Computed values

orthorhombic La₂TiO₅ by r²SCAN -> static permittivity 34
ZrSe₃ in P2₁/m by r2SCAN and r2SCAN+rVV10 -> static permittivity 12
K₂Zn₃O₄ in C2/c by r²SCAN -> static permittivity 10
VP₂O₆ in C2/c by r2SCAN+U and HSE06 -> static permittivity 5
AgCuF₆ in P312 by r2SCAN and HSE06 -> static permittivity 8
CsGaS₃ in P2₁/c by r2SCAN and r2SCAN+rVV10 -> static permittivity 7
YInO3 in Pnma by r²SCAN -> static permittivity 36 [observed: YInO3 (P63cm): static permittivity = 10 (295 K, impedance spectroscopy)]
Y2Se3 in Fddd by r2SCAN and r2SCAN+rVV10 -> static permittivity 15
orthorhombic CsReO₄ by r²SCAN -> static permittivity 6
CaAgP in Pnma by r²SCAN -> static permittivity 19
MgGe(BO₃)₂ in R3̄ by r²SCAN -> static permittivity 8
CeNbO4 in C2/c by r2SCAN+U and HSE06 -> static permittivity 28 [observed: static permittivity = 19.15 (polycrystal, microwave measurement at 8.4 GHz)]
K2MnF5·H2O in P21/m by r2SCAN+U and HSE06 -> static permittivity 6
MnHf(AsO4)2 in I-4m2 by r2SCAN+U and HSE06 -> static permittivity 12
arupite (Ni₃(PO₄)₂·8H₂O) by r2SCAN+U+rVV10 and HSE06 -> static permittivity 6
CsYbCl₃ in Pm3̄m by r2SCAN and r2SCAN+rVV10 -> static permittivity 9
SbAsTe3 in C2/m by r2SCAN and r2SCAN+rVV10 -> static permittivity 100
double perovskite Ba₂NdNbO₆ by r²SCAN -> static permittivity 47 [observed: static permittivity = 44 (Hakki-Coleman resonator)]
Mg₅MnS₆ in C2/m by r2SCAN and HSE06 -> static permittivity 16
BaSrCu₂S₂F₂ in P4mm by r²SCAN -> static permittivity 13
MgZnSnSe₄ in I4̄ by r2SCAN and r2SCAN+rVV10 -> static permittivity 9
Tl₂PbHfS₄ in C2/c by r2SCAN and r2SCAN+rVV10 -> static permittivity 34
CaCuScSeS₂ in Cmcm by r²SCAN -> static permittivity 20
AgPt(SO4)2 in C2/m by r2SCAN and HSE06 -> static permittivity 8
Zn2SiTe4 in I-42m by r2SCAN and r2SCAN+rVV10 -> static permittivity 10
Ba₂SmMoO₆ in P1̄ by r2SCAN+U and HSE06 -> static permittivity 37
PrCrTeO₆ in P3̄1c by r2SCAN+U and HSE06 -> static permittivity 13
RbOH·H₂O in Cmc2₁ by r²SCAN -> static permittivity 6
SrNi2O4 in P21/m by r2SCAN+U and HSE06 -> static permittivity 11
Ca₄Ti₄GeSi₃O₂₀ in P1 by r²SCAN -> static permittivity 64
AlVSbO₆ in P4₂nm by r2SCAN+U and HSE06 -> static permittivity 21
LaB3O6 in C2/c by r²SCAN -> static permittivity 9